MACE-MPA-0 (machine-learned potential) gives Cu3BiO4 [I-42m] a cell volume per atom of 12.0 Å³/atom.
HISS predicts that AmBi [R-3m] has a computed energy gap of 0.00 eV.
DFT (PBEsol) predicts that Pt2SnSi2 [P63/mmc] has a DOS within ~0.2 eV of EF of 0.297 states/eV per atom.
EV93 gives SrMnZnP [P4/nmm] a computed energy gap of 0.00 eV.
DFT-LDA gives ZrTaNi2Si4 [P4mm] a DOS within ~0.2 eV of EF of 0.712 states/eV per atom and a largest on-site spin moment of 0.000 μ_B.
optPBE-vdW predicts that kravtsovite (PdAg2S) has a DOS within ~0.2 eV of EF of 0.128 states/eV per atom.
SCAN gives Cu2AuAl [P4/mmm] a computed energy gap of 0.00 eV.
rev-vdW-DF2 gives LiO2Br [P42/ncm] a ρ of 3.507 g cm⁻³, an average nearest-neighbour interatomic distance of 1.830 Å, a lattice parameter along the a axis of 4.847 Å and a mean distance between the bromine site and the 2 closest atoms of 1.783 Å.
r2SCAN meta-GGA gives Mg3La3Pt2Pd [P-62m] (-1% equibiaxial strain in (0001)) a DOS within ~0.2 eV of EF of 0.722 states/eV per atom, a ΔE vs. the undeformed cell of 1.109 meV atom⁻¹ and an avg. in-plane stress (+ = tension) of -0.783 GPa.
MACE-MPA-0 (machine-learned potential) predicts that La4VP2Se [P2/m] (remark: not the ground state) has a cell volume per atom of 28.6 Å³/atom.
r2SCAN meta-GGA gives LaNbS4 [I41/a] a hole effective mass mh* harmonically averaged over directions of 1.134 m_0.
r²SCAN+SOC predicts that LaPo [Fm-3m] has a DOS within ~0.2 eV of EF of 0.762 states/eV per atom and an average Fermi velocity of 6.019 10⁵ m/s.
PET-OMAD-S+D3(BJ) (machine-learned potential) gives C16H4Cl4N4 [P-1] (remark: doubtful: it relaxed to a cell whose proportions differ from the given one's by over 8%) a cell volume per atom of 12.3 Å³/atom. As measured, it has a volume of 12.89 Å³/atom (296 K, diffraction).
MS-B86bl gives HfCuGa [Pnma] a DOS within ~0.4 eV of EF of 0.599 states/eV per atom.
PET-MAD-S 1.6 (machine-learned potential) gives YInF6 [R-3] a stiffness matrix element C44 of 26.59 GPa, a νH of 0.024, a longitudinal wave speed cL in a polycrystal of 2.966 km/s, a S-wave velocity of the polycrystalline material of 2.071 km/s and a Debye characteristic temperature from elastic data of 257.7 K.
HSE06 hybrid DFT gives HfFe4Al8 [I4/mmm] (pressurized to 5 GPa) (remark: doubtful) a cell volume per atom of 14.0 Å³/atom.